DFT results

MoTiZrSi₆ (P2, #3)
functional: rev-vdW-DF2
density of states within about 0.2 eV of the Fermi level: 0.269 states/eV per atom

PdZrSe₄ (P2/m, #10)
functional: WC
density of states within about 0.2 eV of the Fermi level: 0.310 states/eV per atom

Fe₂Cr₂C (P4/mmm, #123), -2% [001] uniaxial strain
functional: GGA-PBE
remark: doubtful
mean transverse strain: 0.302 %

kesterite-type SnCu₂MgS₄, +1.5% [001] uniaxial strain
functional: HSEsol
theoretical smallest direct gap: 1.411 eV
observed: SnCu2MgS4 (I-4): band gap 1.55 eV (film, optical absorption)

InSc₅N₆ (C2/m, #12), ε_biax = +1% in the (100) plane, all other strains zero
functional: r²SCAN
theoretical band gap: 0.89 eV

Co₅Fe₃ (Pmm2, #25), +1.5% [001] uniaxial strain
functional: DFT-LDA
density of states within about 0.2 eV of the Fermi level: 1.052 states/eV per atom
spin polarisation near the Fermi level: -68.43 %
largest spin moment on one atom: 2.636 μB

SnPbNa₂ (P6₃/mmc, #194)
functional: BLYP
formation energy: -0.19 eV per atom

NbWSe4 (P-6m2)
functional: DFT-LDA
remark: doubtful: it includes the strain energy of another functional's geometry
formation energy: -0.73 eV per atom

YLi₂ (Fd3̄m, #227)
functional: r²SCAN
density of states within about 0.2 eV of the Fermi level: 0.874 states/eV per atom

Co₃LaSi₂ (P6/mmm, #191)
functional: SevenNet-l3i5 (machine-learned potential)
bulk modulus: 151 GPa

Nb₄C₃Ge (P6₃/mmc, #194)
functional: GGA-PBEsol
volume: 12.5 Å³ per atom

AlInGa2O6 (R3)
functional: GGA-PBEsol
static dielectric constant: 13.7